Calculated properties

Co(H2PO2)Cl·H2O (space group No. 61) by DFT (r2SCAN) => volume 11.6 Å³/atom [expt.: volume = 11.50 Å³/atom (diffraction)]
Ti2TcOs (space group Fm-3m) by r2SCAN+rVV10 => volume 14.6 Å³/atom
W2CuAl5 (space group No. 123) by r2SCAN+rVV10 => volume 14.4 Å³/atom
Sr2Sb (space group No. 139) by r2SCAN+rVV10 => volume 37.1 Å³/atom [expt.: volume = 36.29 Å³/atom (diffraction)]
Ga2Sb2Te5 (space group P-3m1) by rev-vdW-DF2 => volume 29.7 Å³/atom
α-GeS by rev-vdW-DF2 => volume 20.9 Å³/atom [expt.: volume = 20.48 Å³/atom (diffraction)]
InOsO4 (space group P21/c) by DFT (r2SCAN) => volume 11.8 Å³/atom
Co2P2O7 (space group No. 14) by r2SCAN+U => volume 10.8 Å³/atom [expt.: volume = 10.95 Å³/atom (diffraction)]
ZrSiS (space group P4/nmm) by DFT (r2SCAN) => volume 17.1 Å³/atom [expt.: volume = 16.95 Å³/atom (diffraction)]
Ba2Cu2ThTe5 (space group No. 12) by DFT (r2SCAN) => volume 32.3 Å³/atom
Zn3BeS4 (space group No. 160) by r2SCAN+rVV10 => volume 18.1 Å³/atom
Ba24Ge7O36(NO4) (space group I-4m2) by DFT (r2SCAN) => volume 17.2 Å³/atom
BiSe2 (space group C2/m) by vdW-DF-cx => volume 26.8 Å³/atom
RuO3 (space group No. 182) by DFT (r2SCAN) => volume 10.5 Å³/atom
Rb2PaF7 (space group C2/c) by DFT (r2SCAN) => volume 16.6 Å³/atom [expt.: volume = 16.35 Å³/atom (100 K, diffraction)]
TiTa6Re5 (space group No. 65) by r2SCAN+rVV10 => volume 16.1 Å³/atom